{"formula": "ScSnH", "sg": "#62", "xc": "r2SCAN", "formation energy from the elements [eV per atom]": -0.46}
{"formula": "Mg3BiSb", "sg": "#156", "xc": "r2SCAN+rVV10", "volume [Å³ per atom]": 26.7}
{"formula": "SrCu2O2", "sg": "#141", "xc": "a photodiode's simulation (drift-diffusion, with HSE06's gap and AMSET on r2SCAN+U's bands)", "remark": "for evenly absorbed light, since the calculation absorbs none", "photodiode f_3dB [GHz]": 0.31, "saturation photocurrent density [A/cm²]": 86.1}
{"formula": "Na2Ge(OH)6", "sg": "#148", "xc": "HSE06", "calculated band gap [eV]": 6.27}
{"formula": "InGeTe3", "sg": "R-3", "case": "temperature: 600, bands: hse06, carriers: holes, doping: 19", "xc": "AMSET without the carriers' screening of phonons (r2SCAN's bands fitted to HSE06's, with spin-orbit coupling)", "p-type carrier mobility at 600 K computed with AMSET [cm² V⁻¹ s⁻¹]": 48, "μh (AMSET, 600 K, second-best axis) [cm² V⁻¹ s⁻¹]": 69, "polar optical phonon (POP) fraction of intrinsic hole scattering at 600 K [%]": 93, "hole POP scattering rate at 600 K (undoped crystal) [per ps]": 79.5, "AMSET-calculated mobility at 600 K for a hole concentration of 10¹⁹ cm⁻³ [cm² V⁻¹ s⁻¹]": 37, "σ (p = 10¹⁹ cm⁻³, 600 K, AMSET) [S/cm]": 59}
{"formula": "Mg6ZnMnO8", "sg": "#123", "xc": "r2SCAN+U", "compression modulus [GPa]": 167}
{"formula": "Na2Se2", "sg": "#194", "measured": "formation enthalpy -193.9 kJ/mol for NaSe (reaction calorimetry in liquid ammonia)", "xc": "r2SCAN", "formation energy from the elements [eV per atom]": -1.00}
{"formula": "Na3HgF7", "sg": "Cm", "xc": "r2SCAN", "volume [Å³ per atom]": 14.0}
{"formula": "MgAg6Sn", "sg": "#123", "xc": "PBEsol", "elastic shear modulus [GPa]": 26, "elastic modulus [GPa]": 73}
{"formula": "Mg2SnSiAs4", "sg": "#82", "xc": "r2SCAN", "elastic shear modulus [GPa]": 28, "elastic modulus [GPa]": 73}
{"formula": "Li2Y4InGe4", "sg": "C2/m", "xc": "Meep, on r2SCAN", "extinction ratio of the wire grid at 365 nm [dB]": 30.4, "WGP transmission T (λ = 365 nm) [%]": 65}
{"formula": "rocksalt ScP", "sg": "#225", "xc": "linear response in r2SCAN", "EPC constant λ": 0.11}
{"formula": "Gd2BiO2", "sg": "I4/mmm", "case": "(101) surface", "xc": "r2SCAN", "γ_surf [J m-2]": 0.83}
{"formula": "Sc7Ru2Te2", "sg": "Imm2", "case": "(031) surface", "xc": "r2SCAN", "γ_surf [J m-2]": 0.95}
{"formula": "ZnInGaO4", "sg": "#160", "xc": "an optimally tuned hybrid (PBE-based, with a spin-orbit correction)", "calculated Eg,dir − Eg,fund (OT hybrid functional) [eV]": 0.00}
{"formula": "PrY3S6", "sg": "#11", "case": "(10-1) facet", "xc": "r2SCAN+rVV10", "γ_surf [J m-2]": 0.95}